| crystal | space group | case | functional | remark | result | lab value |
|---|---|---|---|---|---|---|
| Na₃VS₃Se | R3m | using the Ag₃VS₃Se cell parameters | r2SCAN meta-GGA | without LO-TO splitting | highest zone-center phonon 496 cm⁻¹ | - |
| ordered Zr₀.₂₅Ti₀.₇₅S₂ | R-3m | - | vdW-DF2 | - | volume 22 Å³ per atom | - |
| CaMg₂Se₃ | Immm | - | evGW0@r2SCAN | - | theoretical band gap 3.7 eV | - |
| CdInGaTe₂S₂ | P1 | - | GGA-PBEsol | - | lowest optical phonon at the zone centre (negative if imaginary) 55.91 cm⁻¹ | - |
| La₂MnCoSi₆ | Amm2 | (001) in-plane biaxial strain of -2.25% | r2SCAN+SOC | - | density of states within about 0.2 eV of the Fermi level 0.408 states/eV per atom; energy relative to the unstrained cell 12.03 meV/atom; mean in-plane stress, positive in tension -5.140 GPa | - |
| PtAu₅ | C2/m | pressurized to 12 GPa | GGA-PBEsol | without LO-TO splitting | highest zone-center phonon 189 cm⁻¹ | - |
| Au₂Ge₂BiSb | Pm | uniaxially strained by +0.5% along [001] | HSEsol | doubtful: it relaxed to a cell whose proportions differ from the given one's by over 8% | volume 22 Å³ per atom | - |
| NbZn₂ | Immm | using the NbPd₂ cell parameters | TM | doubtful: the cell isn't fully relaxed | density of states within about 0.2 eV of the Fermi level 0.992 states/eV per atom; mean Fermi velocity 2.970 10⁵ m/s | - |
| Ag₂Si | Immm | - | GGA-PBEsol | - | theoretical band gap 0.0 eV | - |
| perovskite MgGeO₃ | Pnma | - | GGA-PBEsol | - | shear modulus (Hill average) 116.9 GPa; Young's modulus (Hill average) 293.5 GPa; Poisson's ratio (Hill average) 0.255; longitudinal speed of sound in a polycrystal 8.275 km/s; transverse speed of sound in a polycrystal 4.743 km/s | MgGeO3 (ilmenite structure, R-3): longitudinal speed of sound = 7.97 km/s (polycrystal), transverse speed of sound = 4.21 km/s (polycrystal) |
| Mn₂CoZn | P4mm | (100) in-plane biaxial strain of +1.5% | PET-OMat-S (machine-learned potential) | - | energy relative to the unstrained cell 0.277 meV/atom; mean in-plane stress, positive in tension 1.221 GPa | - |
| Pd2AlGa | P4/mmm | - | MS-PBEl | - | volume 14 Å³ per atom | - |
| Mo₄Al₃ | P6/mmm | - | PET-MAD-S 1.6 (machine-learned potential) | - | lowest optical phonon at the zone centre (negative if imaginary) 155.7 cm⁻¹ | - |
| BaPd₂P₄ | I4/mmm | - | r2SCAN meta-GGA | - | density 5.636 g/cm³; mean distance to the nearest neighbour 2.418 Å; lattice constant a 6.845 Å; lattice constant c 5.963 Å; mean distance from the Pd site to its 4 nearest neighbours 2.392 Å | a = 6.831, c = 5.936 Å (single crystal, single-crystal X-ray diffraction) |
| BeZnSe2 | P3m1 | -4.5% uniaxial strain along [0001] | HSE06 hybrid DFT | - | theoretical smallest direct gap 3.610 eV | - |
| KBaSb | P4/nmm | - | GGA-PBEsol | - | theoretical band gap 0.8 eV | - |
| Cu₂ZnSnS₄ | I-4 | (001) in-plane biaxial strain of +2.4% | HSE06 hybrid DFT | - | theoretical smallest direct gap 1.347 eV; energy relative to the unstrained cell 5.638 meV/atom; mean in-plane stress, positive in tension 1.825 GPa | - |
| BePb4S5 | R-3m | - | r2SCAN meta-GGA | - | volume 24 Å³ per atom | - |
| LaPbS₂Cl | P2₁/m | - | r2SCAN+rVV10 | - | volume 33 Å³ per atom | - |
| WTi₄ | C2/m | using the WMo₄ cell parameters | GGA-PBEsol | - | theoretical band gap 0.0 eV | - |
| PdCu | P-6m2 | - | GGA-PBEsol | - | resistivity from phonons at 300 K (in the basal plane) 2.936 μΩ cm; resistivity from phonons at 300 K (along c) 3.976 μΩ cm; electron-phonon coupling constant λ 0.132; electrons' mean free path at 300 K 25.93 nm | PdCu (Pm-3m): resistivity = 5.48 μΩ cm (polycrystal, 295 K, resistometry) |
| Sb₂SeSTe | Cc | - | GGA-PBEsol | - | hole mass (harmonic mean over directions) 0.487 m_e; shear modulus (Hill average) 10.38 GPa; Young's modulus (Hill average) 25.53 GPa; Poisson's ratio (Hill average) 0.230; longitudinal speed of sound in a polycrystal 2.311 km/s | - |
| RbK4CuO2S | P4/mmm | - | MACE-MPA-0 (machine-learned potential) | - | volume 28 Å³ per atom | - |
| Ca₃S₂BrCl | Cm | - | r2SCAN meta-GGA | - | formation energy -2.5 eV per atom | - |